{"formula": "infinite-layer CuCaO2", "case": "point defect F_{i}^{0}, vs. pure elements, 32 atoms/cell", "xc": "SevenNet-0 (machine-learned potential)", "defect formation enthalpy ΔHf [eV]": -1.49}
{"formula": "rhombohedral AlZn2PtY4", "sg": "R-3m", "xc": "HSE06", "calculated VBM–CBM gap [eV]": 0.00}
{"formula": "monoclinic Ge2CSn3Si2", "sg": "Cm", "xc": "TPSSh", "remark": "doubtful: it includes the strain energy of another functional's geometry", "mixing energy relative to Ge3Sn3Si2 and C3Sn3Si2 in the Cm structure [meV per atom]": 54.74}
{"formula": "Mg2Zn3S2O3", "sg": "P1", "xc": "r²SCAN", "heat of formation [eV per atom]": -1.71}
{"formula": "trigonal Cr4Mo3V2", "sg": "P-3m1", "xc": "HSE06", "calculated VBM–CBM gap [eV]": 0.00}
{"formula": "cubic IrFr3F6", "sg": "Fm-3m", "case": "point defect Ir_{i}^{0}, 30-atom supercell", "xc": "PBEsol", "calculated largest energy gap near the Fermi level [eV]": 1.323, "calculated HOMO-LUMO gap [eV]": 0.000}
{"formula": "monoclinic Ru16IrCo", "sg": "C2/m", "xc": "r²SCAN", "average nearest-neighbor distance around Ir (CN = 12) [angstrom]": 2.684, "average nearest-neighbor distance around Co (CN = 12) [angstrom]": 2.650}
{"formula": "orthorhombic Cu3Ni2Ba", "sg": "Cmcm", "xc": "SCAN+rVV10", "DOS near EF (about ±0.4 eV) [states/eV per atom]": 0.718}
{"formula": "tetragonal Sn5Ge7", "sg": "P-4m2", "case": "point defect In_{Ge} (site 4 of 4), substituted fraction x = 1/14", "xc": "PET-OMAD-S (machine-learned potential)", "substitutional energy [eV]": 0.42}
{"formula": "monoclinic barium azide", "sg": "P21/m", "case": "point defect La_{Ba}, substituted fraction x = 1/4", "xc": "HSE06", "calculated largest energy gap near the Fermi level [eV]": 4.407, "calculated HOMO-LUMO gap [eV]": 0.000}
{"formula": "Mg6InBi5", "sg": "P-1", "xc": "r²SCAN", "DOS near EF (about ±0.4 eV) [states/eV per atom]": 0.342}
{"formula": "orthorhombic Fe6Cr2V", "sg": "Immm", "xc": "PBEsol", "remark": "doubtful", "total magnetic moment per atom [μ_B/atom]": 1.15}
{"formula": "stannite CZTSe", "case": "point defect Cr_{Cu}, substituted fraction x = 1/8", "xc": "r²SCAN+rVV10", "remark": "doubtful: it includes the strain energy of another functional's geometry", "substitutional energy [eV]": 0.27}
{"formula": "monoclinic Zn3Au2Sc2", "sg": "C2/m", "case": "point defect Zn_{i}^{0}, vs. pure elements, 28 atoms/cell", "xc": "PET-OMat-S (machine-learned potential)", "defect formation enthalpy ΔHf [eV]": 0.59}
{"formula": "cubic Ag3Pt(311) slab", "sg": "Pm-3m", "case": "slab thickness = 7.3 Å", "xc": "HSE03", "E_vac − EF [eV]": 4.53}
{"formula": "U2AsN2", "sg": "P-3m1", "xc": "AM05+SOC", "DOS near EF (about ±0.4 eV) [states/eV per atom]": 1.421, "maximum local spin moment [μ_B]": 0.976, "magnitude of the largest atomic orbital magnetic moment [μ_B]": 1.535, "experiment": "ordered moment = 1.6 μB (for U, at 4 K, by neutron diffraction)"}
{"formula": "OsTaSb", "case": "(110) slab, with a thickness of about 13 Å, orientation given in the ordered crystal's own axes", "xc": "PBEsol", "E_vac − EF [eV]": 4.37}
{"formula": "monoclinic ordered In0.6Ga0.4P(100) slab", "sg": "C2", "case": "slab thickness = 18.0 Å", "xc": "r²SCAN", "ionisation energy [eV]": 4.78}
{"formula": "cubic In5MgO8", "sg": "F-43m", "xc": "r²SCAN", "ρ [g/cc]": 6.344, "mean NN distance [angstrom]": 2.136, "unit cell dimension a [angstrom]": 9.128, "average nearest-neighbor distance around In (CN = 4) [angstrom]": 2.193}
{"formula": "tetragonal Al4Ag3AuSr2", "sg": "P-4m2", "case": "point defect Ag_{Al}^{0} (site 2 of 3), 30-atom supercell", "xc": "r²SCAN", "mean outward NN displacement Δr around the defect [angstrom]": 0.097, "max. displacement of host atoms [angstrom]": 0.172}
{"formula": "tetragonal InAlAu10Mn2", "sg": "I4/mmm", "xc": "LDA", "DOS near EF (about ±0.4 eV) [states/eV per atom]": 0.479, "spin polarization around the Fermi energy [%]": -34.64, "maximum local spin moment [μ_B]": 4.011}
{"formula": "hexagonal IrZrAs(11-20) slab", "sg": "P-6m2", "case": "slab thickness = 10.8 Å", "xc": "LDA", "E_vac − EF [eV]": 4.01}
{"formula": "monoclinic VMg2O3", "sg": "C2/m", "case": "point defect Mg_{V}^{0}, 48-atom supercell", "xc": "r²SCAN", "remark": "doubtful: the run may have ended in a false, metastable or unconverged electronic or spin state", "net spin magnetisation per cell [μ_B]": 1}
{"formula": "rutile-type iridium dioxide", "case": "point defect Nb_{Ir}, substituted fraction x = 1/8", "xc": "r²SCAN+rVV10", "substitutional energy [eV]": -5.73}
{"formula": "Si", "sg": "Ia-3", "case": "(110) surface, 7.0 Å film, hydrogen-capped", "xc": "PBEsol", "nucleus-to-nucleus film thickness excluding hydrogen atoms [angstrom]": 6.769, "shortest distance between non-H atoms [angstrom]": 2.308}
{"formula": "monoclinic SnCu2Te3", "sg": "Cm", "case": "point defect Ir_{Sn}, substituted fraction x = 1/5", "xc": "PBEsol", "DOS near EF (about ±0.4 eV) [states/eV per atom]": 0.306}
{"formula": "YInI6", "sg": "C2", "case": "sheet, 2 layers", "xc": "HSE06+D3", "ionisation energy [eV]": 7.15}
{"formula": "Nb4Ir5Zn", "sg": "P4/mmm", "case": "(101) surface, 8.5 Å film", "xc": "HSE06", "calculated VBM–CBM gap [eV]": 0.00}
{"formula": "NiSi", "sg": "Pmmn", "case": "(010) surface, 9.8 Å film", "xc": "r²SCAN", "mean NN distance [angstrom]": 2.306, "distance between the top and bottom atomic planes of the slab [angstrom]": 8.185, "shortest interatomic contact [angstrom]": 2.263}
{"formula": "orthorhombic Ga3Al5Cd6Pt2Sr4", "sg": "Fmm2", "xc": "r²SCAN", "DOS near EF (about ±0.4 eV) [states/eV per atom]": 0.404}
{"formula": "Zn2CdSe3", "case": "point defect Zn_{Cd}^{0} in a sheet, vs. pure elements, 36 atoms/cell", "xc": "PET-OMat-S (machine-learned potential)", "defect formation enthalpy ΔHf [eV]": -0.31}
{"formula": "cubic Ir7W", "sg": "Fm-3m", "case": "point defect Va_{W}^{0}, 32-atom supercell", "xc": "r²SCAN", "mean outward NN displacement Δr around the defect [angstrom]": 0.013, "max. displacement of host atoms [angstrom]": 0.013}